Q: What does r2SCAN+rVV10 give for CePmO₂I₂ in P4mm?
A: The conduction-band effective mass is 2.40 m_e.

Task: estimate the DFT-r2SCAN result for Pb₂MgNpO₈ in Cmmm.
Answer: electron effective mass along c 1.2 m_e, electron effective mass m_e* along the a direction 2.3 m_e and conduction-band effective mass along b 2.7 m_e

Q: What does r2SCAN+rVV10 give for Sn₂SiS₄ in P2₁/c?
A: The Pugh ratio (K/G) is 1.60, the speed of longitudinal sound waves is 3.21 km s⁻¹, the S-wave velocity V_S is 1.87 km s⁻¹, the mean sound speed is 2.08 km s⁻¹, the Debye temperature T_D is 213 K and the glass limit of κ_lat is 0.46 W m-1 K-1.

Q: What does DFT-r2SCAN give for Sc₂ZrGa₃ in Cmmm?
A: The imaginary part of the dielectric constant due to interband transitions at 0.5 eV is 47, the imaginary part of the dielectric constant due to interband transitions at 0.75 eV is 27, the imaginary part of the dielectric constant due to interband transitions at 1 eV is 28, the imaginary part of the dielectric constant due to interband transitions at 1.25 eV is 31, the imaginary part of the dielectric constant due to interband transitions at 1.5 eV is 33 and the imaginary part of the dielectric constant due to interband transitions at 2 eV is 25.

Task: estimate the DFT-r2SCAN result for Ba₂MgPt₄In₃ in P4̄m2.
Answer: unscreened plasma frequency 4.33 eV, Fermi-surface rms average of v_F 6.13 ×10⁵ m/s, figure of merit ρ_0λ 16.8 ×10⁻¹⁶ Ω m², minimum unscreened plasma frequency 3.48 eV, plasma frequency along the direction where it is highest 4.69 eV and product of resistivity and electron mean free path along the most favourable axis 14.0 ×10⁻¹⁶ Ω m²

Task: estimate the DFT-r2SCAN result for Na₃Bi in P3̄c1.
Answer: r2SCAN gap without SOC 0.29 eV
As measured, Na3Bi (monolayer (single triple layer), (001) oriented, P63/mmc) has a band gap of 0.44 eV (monolayer, film, 5 K, scanning tunnelling spectroscopy).

Task: estimate the DFT-r2SCAN result for Sr₁₂Pd₆Bi in Im3̄.
Answer: number of electrons per f.u. not assigned to any atom 0.88

Task: estimate the DFT-r2SCAN result for antipovite (Cu₅O₂(PO₄)₂).
Answer: average QTAIM atomic volume of Cu 10.8 Å3, average QTAIM atomic volume of P 2.8 Å3 and average QTAIM atomic volume of O 13.4 Å3

Task: estimate the r2SCAN+rVV10 result for CaZrCl₆ in C2/m.
Answer: m*_DOS,h 5.9 m_e, effective density of states in the valence band at 300 K 3.6e+20 per cm³ and ΔE(VB1–VB2) 0.03 eV

Q: What does DFT-r2SCAN give for BaPt2In2 in C2/c?
A: The density of states at the Fermi level is 0.49 per eV per atom.

Q: What does DFT-r2SCAN give for NiPdSe in Pnma?
A: The volume per atom is 15 Å³ per atom.

Q: What does r2SCAN+rVV10 give for Na3Pa2PuTe6 in C2/m?
A: The average net Bader charge per Na atom is 0.85 e, the average net Bader charge per Pa atom is 1.78 e, the average net Bader charge per Pu atom is 1.44 e and the average net Bader charge per Te atom is -1.26 e.